Computed values

formula; symmetry; case; functional; remark; result; lab value
tetragonal MgZn2O3; I-4m2; +2% biaxial strain parallel to (100); DFT-LDA; -; theoretical E_gap 1.2 eV; MgZn2O3 (alloy, P63mc): band gap = 3.99 eV (film, optical transmission)
antifluorite Na2Se; Fm-3m; at 3 GPa; PET-OMat-S (machine-learned potential); -; "isotropic average of the lattice thermal conductivity tensor at 300 K 6.623 W/mK; average lattice thermal conductivity of the isotopically pure crystal at 300 K 6.721 W/mK"; -
hexagonal diamond Sn; -; -; PET-OMAD-S (machine-learned potential); -; "Voigt–Reuss–Hill shear modulus 16.67 GPa; E_Hill 43.99 GPa; C11 63.16 GPa; C12 30.56 GPa; C13 26.99 GPa; C33 70.21 GPa"; "Sn (I41/amd): Young's modulus = 49.9 GPa (cast); Sn (β, I41/amd): shear modulus = 18.4 GPa (293 K)"
L10 TiAl; -; 4 GPa; DFT (PBEsol); -; "a 2.769 angstrom; lattice parameter c 3.988 angstrom; density 4.064 g/cm³; ⟨dNN⟩ 2.769 angstrom; minimum first-shell distance around Al 2.769 angstrom; distance from Al to its farthest first-shell neighbor 2.795 angstrom"; "TiAl (tetragonal P4/mmm): a = 2.826, c = 4.074 Å (phase in multiphase Dy-doped Ti-Al alloy, XRD Rietveld refinement); TiAl (γ, P4/mmm) at ambient pressure: density = 3.83 g/cm³"
Nb2GaC MAX phase; P63/mmc; -; DFT (PBEsol); -; room-temperature resistivity 21 uOhm cm; -
ZnSe; -; 3 GPa; DFT (PBEsol); -; "polycrystalline Poisson's ratio ν (Hill average) 0.340; longitudinal acoustic velocity (polycrystalline average) 4.573 km s⁻¹; transverse sound velocity vt of the polycrystalline aggregate 2.254 km s⁻¹; elastic Debye temperature θD 271.4 K"; "ZnSe (F-43m) at ambient pressure: longitudinal speed of sound = 4.27 km/s (298 K), transverse speed of sound = 2.46 km/s, Debye temperature = 270 K (calorimetric, T to 0 limit, from fit to heat capacity data); ZnSe (zinc blende, F-43m) at ambient pressure: Poisson's ratio = 0.28"
InP; -; -; PBE+D3(BJ); -; theoretical E_gap 0.6 eV; band gap = 1.35 eV (sphalerite, at Γ)
rock salt ZrN; Fm-3m; -2.25% (001) biaxial strain, out-of-plane dimension fixed; PET-OMat-S (machine-learned potential); without LO-TO splitting; highest optical phonon frequency at Γ 520 cm⁻¹; -
CuAu-ordered GaAs0.5Sb0.5; P-4m2; -; PBE0; -; theoretical E_gap 1.3 eV; GaAs0.5Sb0.5 (alloy, F-43m): band gap = 0.81 eV
rock salt NaI; -; -; DFT (PBE); -; bulk modulus B 15 GPa; bulk modulus = 15 GPa (isothermal, static compression)
tetragonal Na2HgO2; I4/mmm; -; DFT (PBEsol); -; theoretical minimum direct band gap 1.833 eV; -
Y2C; R-3m; +3% uniaxial strain along [0001], other dimensions held; DFT (PBE); -; "DOS within ~0.2 eV of EF 0.916 states/eV per atom; average Fermi velocity 2.295 10⁵ m/s; energy relative to the unstrained structure 5.908 meV/atom; stress along the uniaxial loading direction (positive for tension) 2.663 GPa"; -
HgAl2Te4; I-4; -; PET-OMAD-S (machine-learned potential); -; "C44 25.82 GPa; polycrystalline Poisson's ratio ν (Hill average) 0.247; longitudinal acoustic velocity (polycrystalline average) 3.010 km s⁻¹; transverse sound velocity vt of the polycrystalline aggregate 1.744 km s⁻¹; elastic Debye temperature θD 182.3 K"; -
epsilon-TaN; P-62m; -; DFT (PBE); -; DOS within ~0.2 eV of EF 0.094 states/eV per atom; -
Pt2CuAl; P3m1; -; DFT (PBEsol); -; bulk modulus B 205 GPa; -
AlAs; -; -2% biaxial strain parallel to (111); DFT (PBE); -; "hole effective mass (harmonic mean over directions) 0.247 m0; energy relative to the unstrained structure 9.361 meV/atom; mean biaxial stress (tension positive) -3.273 GPa"; -